DFT results

Q: What does EAM (force field) give for the (010) facet of Ta3WMo2 (Amm2) (film thickness 4.8 Å)?
A: The surface energy is 2.52 J/m².

Q: What does DFT (PBEsol) give for Al at the Pb position (Al_Pb) in Pd6ZnPb (P4/mmm) (1-in-4 replacement)?
A: The electronic density of states near the Fermi level (within about 0.4 eV) is 0.793 states/eV per atom.

Q: What does PBE+SOC give for zinc-blende GaAs?
A: The calculated VBM–CBM gap is 0.41 eV.
Experiment gives GaAs (F-43m) a band gap of 1.42 eV (zincblende, 300 K, spectroscopic ellipsometry).

Q: What does MACE-MPA-0 (machine-learned potential) give for TiSi2 (P21/m)?
A: The cell volume per atom is 14.3 Å^3/atom.
Measurements on TiSi2 (Fddd) find a volume of 14.14 Å³/atom (diffraction).

Q: What does HSE06@PBE give for the (11-20) facet of Cd2ZnSeTe2 (P3m1) (film thickness 6.6 Å)?
A: The electron affinity χ is 3.56 eV.

Q: What does DFT (PBEsol) give for AlInN2 (P4/mmm)?
A: The calculated VBM–CBM gap is 1.20 eV.
Experimentally, Al0.5In0.5N (alloy, wurtzite, P63mc) has an optical gap of 2.56 eV (film, sputtered on sapphire, degenerate n-type 10^20-10^21 cm-3, Burstein-Moss shifted).

Task: estimate the WC result for the (11-20) surface of Cu6Zn (R-3m) (3.8 Å film).
Answer: electronic density of states near the Fermi level (within about 0.2 eV) 0.333 states/eV per atom

Task: estimate the DFT (PBE) result for the (11-20) facet of AgHF2 (R-3m) (film thickness 7.4 Å).
Answer: ionization potential 5.97 eV